Computed values

| formula | space group | method | formation enthalpy [eV/atom] | lab value |
|---|---|---|---|---|
| Al9O12(AsO4) | P3, trigonal | r2SCAN | -2.99 | - |
| YSbO3 | P2_1/c, monoclinic | r2SCAN | -2.65 | - |
| ScBO3 | Pnma, orthorhombic | r2SCAN | -3.25 | - |
| BiMg8RhSn14O40 | Pm, monoclinic | HSE06 | -1.83 | - |
| AcCo2Si2 | P2_1/c, monoclinic | r2SCAN | -0.58 | - |
| Ni2Cu5Sn4Ge2Sb2 | P-3m1, trigonal | r2SCAN | 0.01 | - |
| Mn2Co8Ir10B | P6_3/mmc, hexagonal | r2SCAN | -0.05 | - |
| Cu2HgO4 | P-1, triclinic | r2SCAN | -0.48 | - |
| LiGa2SbSe2 | P6_3mc, hexagonal | r²SCAN+rVV10 | -0.75 | - |
| Ba2MgH2Se2 | I4/mmm, tetragonal | HSE06 | -1.35 | - |
| LiSn2Te3 | P4/mmm | r2SCAN | -0.43 | - |
| Ca3Al3NbSi2O14 | P321 | HSE06 | -3.12 | - |
| SmAgS2 | I4_1md, tetragonal | r2SCAN | -1.52 | - |
| BaGeN2 | C2/c, monoclinic | r2SCAN | -0.51 | - |
| anglesite (PbSO4) | - | r2SCAN | -1.59 | formation enthalpy = -919.94 kJ/mol, or -1.5891 eV/atom (anglesite, 298 K) |
| NiPt2 | Pnma, orthorhombic | r2SCAN | -0.10 | - |
| Li2Mg3HfW2O12 | R3, rhombohedral | r²SCAN+U | -2.77 | - |
| Ge3N4 | P6_3/m, hexagonal | r2SCAN | -0.11 | Ge3N4 (phase not stated): formation enthalpy = -65.3 kJ/mol (298 K) |
| MnCu3As2 | Pmma, orthorhombic | r2SCAN | 0.02 | - |
| LiTiPt2 | Fm-3m | r2SCAN | -0.88 | - |
| RhIrCu2B2 | Cc, monoclinic | r2SCAN | -0.23 | - |
| Zn30OTe24S5 | P1 | HSEsol | -0.63 | - |
| V4Mn5Co | C2/m, monoclinic | r2SCAN | -0.22 | - |
| Na2ZrO3 | Fddd, orthorhombic | r2SCAN | -2.81 | Na2ZrO3 (C2/c): formation enthalpy = -2.913 eV/atom (powder, 298.15 K, hydrofluoric-acid solution calorimetry) |
| Rh3Te8 | R-3 | r²SCAN+rVV10 | -0.41 | - |
| alpha-Na3PO4 | P-421c | r2SCAN | -2.37 | formation enthalpy = -1917 kJ/mol (tetragonal, 298 K) |
| Rb2CuVTe4 | Fddd | r²SCAN+rVV10 | -0.72 | - |
| Ca2LaN2 | P-3m1, trigonal | r²SCAN+rVV10 | -1.17 | - |
| Ga2Al4CrV4SiO24 | P1, triclinic | r2SCAN | -2.61 | - |
| Mo3N2 | R-3m, rhombohedral | r2SCAN | -0.43 | - |
| CaY(BO3)(CO3) | P2/c, monoclinic | r2SCAN | -2.87 | - |
| Cs2Sc18S21 | P-62m | r2SCAN | -2.09 | - |